crystal	symmetry	case	theory	remark	result	observed
InGaSe2	-	sheet	revPBE	doubtful	CBM depth below vacuum 4.29 eV	-
IrCoNiPdSi8	R3m, rhombohedral	-	PET-OMat-S (machine-learned potential)	-	E_form -0.38 eV atom⁻¹	-
GeBiSbTe4	-	isolated sheet, strained +3% along both in-plane axes	GLLB-SC	-	hole conductivity effective mass (directional harmonic mean) 0.605 mₑ	-
PtCoSi4	R-3m, rhombohedral	-	MACE-MPA-0 (machine-learned potential)	-	average volume per atom 14.6 A^3/atom	-
Li3MnGe4	P-1, triclinic	-	PBE	-	largest atomic spin magnetic moment 3.070 Bohr magnetons	-
Y6AlN7	C2/m	-	r2SCAN+rVV10	-	hole conductivity effective mass (directional harmonic mean) 0.409 mₑ	-
Cd4SeSTe2	Pm, monoclinic	+2.4% equibiaxial strain in (001)	PET-OMat-S (machine-learned potential)	-	strain energy 7.026 meV atom⁻¹; mean in-plane normal stress in the tension-positive convention 1.447 GPa	-
HfPtTe4	P2/m, monoclinic	-	rVV10	-	average volume per atom 29.9 A^3/atom	-
MnBi2Te4	-	isolated sheet, strained +2% along both in-plane axes	RPBE	-	largest atomic spin magnetic moment 4.162 Bohr magnetons	-
BeMg3O4	Cm	-	PBE	-	average volume per atom 10.8 A^3/atom	-
Ga3AlPAs3	Cm, monoclinic	+2.4% equibiaxial strain in (010)	GLLB-SC	-	conduction-band effective mass 0.08 mₑ	-
MnB2VO6	R-3, rhombohedral	-	vdW-DF-C09	-	total magnetic moment per atom 0.60 Bohr magnetons per atom	-
Gd2Ni17Si9	Fmmm, orthorhombic	-	PBE+U	-	total magnetic moment per atom 0.51 Bohr magnetons per atom	-
MoReS6	P4/m	at 8 GPa	RPBE+SOC	-	density of electronic states g(E) within roughly 0.2 eV on either side of the Fermi level 0.334 states/eV per atom	-
Hg	P6/mmm, hexagonal	-	PBE+D3	-	average volume per atom 27.9 A^3/atom	Hg (P21/c): volume = 45.13 Å³/atom (diffraction)
TiSi2GeO8	P-1	-	PBE0	-	theoretical band gap Eg 4.27 eV	-
BaCaRuO4	I4mm, tetragonal	-3% equibiaxial strain in (001)	CHGNet 0.3.0 (machine-learned potential)	-	average volume per atom 14.2 A^3/atom	-
Mg2CdZn2O5	Cm, monoclinic	R3m configuration, 40% heteroatomic pairs	PBE	-	lattice parameter a 5.752 angstrom; b-axis length 3.321 angstrom; c 13.91 angstrom; theoretical density 4.691 g/cm^3; nearest-neighbor distance averaged over all atoms 2.008 angstrom	-
Li2NbBiO6	R3, rhombohedral	[0001] axis strained uniaxially by +2%	PBE	-	average volume per atom 12.7 A^3/atom	-
L12 Pd3Au	-	-1% equibiaxial strain in (110)	PBE	-	theoretical density 13.56 g/cm^3; nearest-neighbor distance averaged over all atoms 2.797 angstrom; d_min(Pd–first shell) 2.797 angstrom; maximum distance from Pd to its first-shell neighbors 2.857 angstrom; ε⊥ (normal to the (110) plane) 1.130 %	-
TiVW2N2	C2221, orthorhombic	-	PET-OMat-S (machine-learned potential)	-	vt (polycrystal) 2.585 km s⁻¹; Debye temperature from elastic constants 378.5 K	-
ScTaO4	I-4m2, tetragonal	-	MACE-MPA-0 (machine-learned potential)	without LO-TO splitting	ω_max(Γ) 643 cm⁻¹	-
alpha-Ta2C	P-3m1, trigonal	-	PBEsol	-	density of electronic states g(E) within roughly 0.2 eV on either side of the Fermi level 0.235 states/eV per atom	-
WMoO6	-	sheet, -0.75% biaxial strain in its plane	PBEsol	-	strain energy 1.940 meV atom⁻¹; mean in-plane stress (σxx + σyy)/2 (negative in compression) -1.743 N/m	-